Computed values

- Mo₃PtS₄Te₄ [R3m]: HSE calculated VBM–CBM gap 0.00 eV
- ordered Sn₀.₄Ge₀.₃Si₀.₃ [Imm2], -4.5% biaxial strain in (001), no Poisson relaxation: r²SCAN calculated VBM–CBM gap 0.00 eV
- BaMoSe3 [Pm-3m]: PBEsol+SOC calculated VBM–CBM gap 0.00 eV
- ordered Cd₀.₁₂₅Zn₀.₈₇₅O [P3m1], (112̄0) in-plane biaxial strain of +1%: HSE calculated VBM–CBM gap 1.70 eV
- C₆H₅PO₃ [P2₁/m], at 1 GPa: r²SCAN0 calculated VBM–CBM gap 4.34 eV
- BiSbSe2Te [P3m1]: evGW0@r²SCAN calculated VBM–CBM gap 0.90 eV; vs measured: BiSbSe2Te (tetradymite solid solution, R-3m): band gap 0.3 eV (77 K, scanning tunneling spectroscopy)
- Zr₂S [P6₃/mmc], at 10 GPa: GFN1-xTB (tight binding) calculated VBM–CBM gap 0.00 eV
- Ti₃Br₂Cl₄ [P3m1], with the lattice vectors of Zr₃Br₂Cl₄: LDA calculated VBM–CBM gap 0.34 eV
- InMn₄NiSe₈ [F4̄3m]: HSE12 (remark: doubtful) calculated VBM–CBM gap 0.00 eV
- CS2 [Cmce], -2.4% biaxial strain in the (001) plane, other dimensions held: HSE06+D3 calculated VBM–CBM gap 4.18 eV
- ordered Ga₀.₅Al₀.₅As [P3m1], with the lattice vectors of GaAlP₂: evGW0@r²SCAN calculated VBM–CBM gap 1.84 eV
- Ti₂NiPt [Pmm2], at 2 GPa: HSE calculated VBM–CBM gap 0.00 eV
- alpha-SnSe [Pnma], +2.25% shear strain between [100] and [001]: SG4 calculated VBM–CBM gap 0.52 eV; vs measured: unstrained SnSe (orthorhombic, Pnma): band gap 0.9 eV
- MoFe2Pt3 [P4/mmm], -2.4% biaxial strain in the (001) plane: r²SCAN calculated VBM–CBM gap 0.00 eV
- Hg₂Cd₄S₃Se₃ [P3m1]: HSE calculated VBM–CBM gap 0.97 eV
- ordered MgGe₀.₅Si₀.₅P₂ [I4̄]: HSE calculated VBM–CBM gap 2.12 eV
- CrSi₂ [P4/mmm]: r²SCAN (remark: not the ground state) calculated VBM–CBM gap 0.00 eV; vs measured: CrSi2 (C40 hexagonal, P6222): band gap 0.35 eV (indirect)
- Ru2Co3Pd2 [C2/m]: HSE12s calculated VBM–CBM gap 0.00 eV
- CdBrI [P6₃mc], at 4 GPa: rev-vdW-DF2 calculated VBM–CBM gap 1.99 eV
- scheelite LuNbO4 [I41/a], +2.4% biaxial strain in the (001) plane: AM05 calculated VBM–CBM gap 3.71 eV
- SnZn4Te5 [R-3m]: HSE calculated VBM–CBM gap 0.00 eV
- AlAu₅P [P4/mmm]: GGA-PBEsol calculated VBM–CBM gap 0.00 eV
- LaCoRhPt₃ [Imma]: AM05 (remark: not the ground state) calculated VBM–CBM gap 0.00 eV
- Pb2SnS2Te [I4/mmm]: SCAN calculated VBM–CBM gap 0.00 eV
- Hf5Cd4Al [P4/mmm]: HSE12s+SOC calculated VBM–CBM gap 0.00 eV
- ordered Mg₀.₅Zn₀.₅Se [Cm]: HSE calculated VBM–CBM gap 2.73 eV
- HfNbGaC [P6̄m2]: GGA-PBEsol calculated VBM–CBM gap 0.00 eV
- RbKCuP [P2₁/m]: GGA-PBEsol calculated VBM–CBM gap 1.06 eV
- Ti₃Mo₂C₂N₃ [R3m], at 4 GPa: rSCAN calculated VBM–CBM gap 0.00 eV
- Sn₂HfO₄ [P4₂/mbc]: HSE calculated VBM–CBM gap 2.71 eV
- CaPbCu₄O₆ [Pmm2]: MVS calculated VBM–CBM gap 0.00 eV
- ordered Cu₂GeSe₀.₅S₀.₅Te₂ [Cm]: LDA calculated VBM–CBM gap 0.00 eV